Compound	Symmetry	System	Method	Remark	Calculated VBM–CBM gap [eV]	observed
Ga$_{4}$Al$_{4}$As$_{7}$Sb	Pm	uniaxially strained by -2% along [001]	PBE+D4	-	0.48	-
copper antimony disulphide	Pnma	-	GLLB-SC	-	1.60	optical gap = 1.5 eV (surface oxidised to antimony oxide, optical measurements)
gamma-MoC	P-6m2	at 12 GPa	DFT (LDA)	-	0.00	MoC (phase not stated) at ambient pressure: band gap = 0 eV (a metal, no gap)
barium titanium tin oxide Ba$_{2}$TiSnO$_{6}$	P4mm	ε$_{biax}$ = +1% in the (001) plane	HSEsol	-	3.53	-
MgZnSSe	P3m1	+1.6% uniaxial strain along [0001]	GLLB-SC	-	3.36	-
A15 Zr$_{3}$Sn	-	-	DFT-PBEsol	-	0.00	band gap = 0 eV (A15, a metal, no gap)
14H-carborundum	-	-	HSE06@PBE	-	2.74	SiC (6H, P63mc): band gap = 3.02 eV (298 K)
Ir$_{4}$Pd$_{4}$GeSi$_{7}$	Pm	+4.5% [010]/[001] shear strain	DFT-PBE	-	0.00	-
ordered Hf$_{0.25}$Zr$_{0.75}$O$_{2}$	P-4m2	-	GW (G0W0 from PBE)	-	5.64	-
wurtzite lithium iodide	-	ε$_{biax}$ = +1.2% in the (0001) plane	HSE06@PBE	-	5.16	LiI (P63mc): optical gap = 6.12 eV (film, exciton spectrum)
W-Au-Al compound W$_{2}$AuAl$_{5}$	P4/mmm	ε$_{biax}$ = +0.5% in the (001) plane	optB88-vdW	-	0.00	-
titanium niobium nitride Ti$_{2}$NbN$_{3}$	P-3m1	in the unit cell of Zr$_{2}$NbN$_{3}$	rSCAN	-	0.00	-
paraelectric caesium dihydrogen phosphate	-	-	DFT-PBEsol	-	5.29	-
WTeMo$_{2}$O$_{12}$	I4mm	-	GLLB-SC	-	2.54	-
LiCaCrF6	P-31c	no spin	DFT-r2SCAN	-	0.00	-
magnesium cadmium zinc oxide Mg$_{2}$CdZnO$_{4}$	R3m	-	WC	-	1.50	-
ScB$_{5}$N$_{6}$	R32	pressurized to 1 GPa	PBE+D3(BJ)	-	2.26	-
Li-Ga compound Li$_{2}$Ga	P-62m	in the unit cell of Ag$_{2}$Ga	DFT-PBEsol	-	0.00	-
NaBiSSe	I41md	-1.5% biaxial strain in the (110) plane	HSE06@PBE	doubtful: the k-points may have missed a band edge, or a crossing of bands	0.99	-
GaAlSbBi	P3m1	ε$_{biax}$ = +0.75% in the (0001) plane	DFT-HSE06	-	0.00	-
C15 CaAl$_{2}$	-	ε$_{biax}$ = +3% in the (001) plane	WC	-	0.00	-
boron nitride	F-43m	-	DFT (LDA)	-	4.38	band gap = 6.4 eV (zincblende, 300 K, indirect)
ordered Sn$_{0.25}$Si$_{0.75}$C	P3m1	ε$_{biax}$ = +3% in the (0001) plane	LAK	-	2.14	-
barium lanthanum titanium oxide BaLaTi$_{2}$O$_{6}$	Fm-3m	+3.38% [001]/[110] shear strain	DFT (LDA)	-	0.00	-